DFT results

r2SCAN predicts that ScMgTi2Al3 (P-6m2) has a highest magnetic moment on any atom of 0.62 Bohr magnetons, a Js of 0.00 T, an absolute spin polarisation at the Fermi level of 0.00 % and a FM stabilisation energy against the most favourable competing order of -16.4 meV per magnetic atom.
r2SCAN predicts that TiWO4 (P21/c) has a density of 7.66 g/cm³, a decomposition energy ΔEd (compound minus competing phases) of 28 meV per atom and a crystal binding energy relative to isolated atoms of 6.69 eV atom⁻¹.
HSE06 predicts that clinoenstatite (MgSiO3) (#14) has a total magnetic moment per atom of 0.00 μB/atom.
r2SCAN+rVV10 predicts that NaScTe2 (#166) has a density of 4.72 g/cm³ and a crystal binding energy relative to isolated atoms of 4.00 eV atom⁻¹.
SCAN gives alpha-Sr2VO4 (I4/mmm) a cell volume per atom of 12.9 Å³ per atom. Measurements on it find a volume of 13.22 Å³/atom (diffraction).
HSE06 predicts that Tl2Ge5S6 (P21) has a calculated energy gap of 0.63 eV.
r2SCAN+rVV10 predicts that Cs2SeS (#14) has a K0 of 10 GPa.
r2SCAN predicts that dolomite-type BaSn(BO3)2 has an enthalpy of formation of -2.61 eV atom⁻¹.
r2SCAN+rVV10 gives GeS2 (P42/nmc) (no spin) a density of 3.43 g/cm³ and a crystal binding energy relative to isolated atoms of 3.76 eV atom⁻¹. Measurements on GeS2 (phase not stated) find a density of 3.01 g/cm³ and a cohesive energy of 3.63 eV per atom (heats of formation).
r2SCAN predicts that Ti3Ga2N2 (#139) has a K0 of 172 GPa.
HSE06 gives Cs3K8SbTe4 (#87) a calculated direct gap Eg^dir of 1.38 eV and a bandgap calculated with spin–orbit coupling (SOC) of 1.23 eV.
r2SCAN predicts that Zr6CO (R32) has a K0 of 129 GPa.
RPBE gives the (10-11) surface plane of BiRh4Te7 (#146) a ΔE_C (RPBE) of 4.33 eV, a RPBE Ead(CH3) of 1.00 eV and a C adsorption energy minus CH3 adsorption energy (RPBE) of 3.34 eV.
r2SCAN+rVV10 predicts that (NO)2(S2O7) (C2/c) has a density of 2.43 g/cm³, a decomposition energy ΔEd (compound minus competing phases) of 13 meV per atom and a crystal binding energy relative to isolated atoms of 4.00 eV atom⁻¹. When (NO)2(S2O7) (phase not stated) is measured, the density is 2.14 g/cm³.
a learned potential (on structures that it relaxed and DFT didn't) predicts that Mg3V2O8 (#212) (ion: Cu, by: interstitial, directions: 1) has a ML-potential diffusion barrier for interstitial copper along the most favourable path of 2.29 eV.
r2SCAN predicts that the (2 1 2) surface plane of ZrIrPt2 (#123) has a surface energy γ of 2.46 J/m2.